Calculations on ordered Sn0.625Ge0.375O [Cm, #8] (pressure: 1 GPa) with rev-vdW-DF2 yield a unit cell dimension a of 4.892 angstrom, a lattice parameter b of 4.664 angstrom, a c of 22.78 angstrom, a theoretical density of 6.003 g/cm^3 and a mean nearest-neighbour distance of 2.030 angstrom.

Calculations on MgZnPI [P3m1, #156] (pressure: 4 GPa) with DFT (PBEsol) yield a unit cell dimension a of 4.173 angstrom, a c of 6.600 angstrom, a theoretical density of 4.131 g/cm^3, a mean nearest-neighbour distance of 2.399 angstrom, a minimum first-shell distance around Zn of 2.208 angstrom and a maximum distance from Zn to its first-shell neighbors of 2.208 angstrom.

Calculations on PdNi3 [Fm-3m, #225] (pressure: 3 GPa) with DFT (PBEsol) yield a unit cell dimension a of 5.690 angstrom, a theoretical density of 10.18 g/cm^3, a mean nearest-neighbour distance of 2.464 angstrom, a minimum first-shell distance around Ni of 2.464 angstrom, a maximum distance from Ni to its first-shell neighbors of 2.464 angstrom and a ΔV/V0 of -1.427 %.

Calculations on hafnium oxide [Pca21, #29] (under biaxial strain of +2.4% in the (001) plane) with DFT (PBEsol) yield a unit cell dimension a of 5.330 angstrom, a lattice parameter b of 5.118 angstrom, a c of 4.952 angstrom, a theoretical density of 10.35 g/cm^3, a mean nearest-neighbour distance of 2.069 angstrom and a minimum first-shell distance around Hf of 2.046 angstrom. Experiment gives unstrained HfO2 (phase not stated) a density of 10.01 g/cm³.

Calculations on Bi3SbTe6 [R3m] with r2SCAN+D3(BJ) yield a unit cell dimension a of 4.365 angstrom, a c of 62.47 angstrom, a theoretical density of 7.316 g/cm^3, a mean nearest-neighbour distance of 3.080 angstrom, a minimum first-shell distance around Te of 3.014 angstrom and a maximum distance from Te to its first-shell neighbors of 3.251 angstrom.

With DFT (PBE), we obtain for TiAlNb5Ru7 [Amm2, #38] (uniaxial strain ∥ [010]: +2%) a unit cell dimension a of 3.076 angstrom, a lattice parameter b of 4.508 angstrom, a c of 31.44 angstrom, a theoretical density of 9.497 g/cm^3, a mean nearest-neighbour distance of 2.663 angstrom and a minimum first-shell distance around Nb of 2.629 angstrom.

With r2SCAN meta-GGA, we obtain for HfRhGe [P-62m, #189] (pressure: 8 GPa) a unit cell dimension a of 6.486 angstrom, a c of 3.866 angstrom, a theoretical density of 12.53 g/cm^3, a mean nearest-neighbour distance of 2.572 angstrom, a minimum first-shell distance around Ge of 2.486 angstrom and a maximum distance from Ge to its first-shell neighbors of 2.758 angstrom. In the lab, HfRhGe (P-62m) at ambient pressure shows a = 6.591, c = 3.882 Å (X-ray powder diffraction).

With DFT (PBEsol), we obtain for Ti3O [P312] (-1% biaxial strain in the (0001) plane) a unit cell dimension a of 5.046 angstrom, a c of 14.18 angstrom, a theoretical density of 5.086 g/cm^3, a mean nearest-neighbour distance of 2.085 angstrom, a minimum first-shell distance around Ti of 2.083 angstrom and a maximum distance from Ti to its first-shell neighbors of 2.089 angstrom. Measurements on unstrained Ti3O (P312) find a = 5.142, c = 14.308 Å (cell quoted from ICSD entry 36055).

Calculations on InGa3Te4 [P3m1] (+1% uniaxial strain along [1-100]) with PBE+D3(BJ) yield a unit cell dimension a of 4.162 angstrom, a c of 33.41 angstrom, a theoretical density of 5.562 g/cm^3, a mean nearest-neighbour distance of 2.629 angstrom, a minimum first-shell distance around In of 2.609 angstrom and a maximum distance from In to its first-shell neighbors of 2.819 angstrom.

With PBE+U, we obtain for Na2CaCoF7 [Ima2] a unit cell dimension a of 11.11 angstrom, a lattice parameter b of 7.579 angstrom and a c of 7.864 angstrom.

With DFT (PBE), we obtain for GeSiN2O [Cm, #8] (uniaxial strain ∥ [100]: -3%) a unit cell dimension a of 5.502 angstrom, a lattice parameter b of 9.245 angstrom, a c of 5.040 angstrom, a theoretical density of 3.750 g/cm^3, a mean nearest-neighbour distance of 1.719 angstrom and a minimum first-shell distance around O of 1.645 angstrom.

Calculations on Ca4LaCo5 [P21/m, #11] with DFT (PBE) yield a unit cell dimension a of 5.652 angstrom, a lattice parameter b of 3.978 angstrom, a c of 20.12 angstrom and a conventional-cell β of 94.50 °.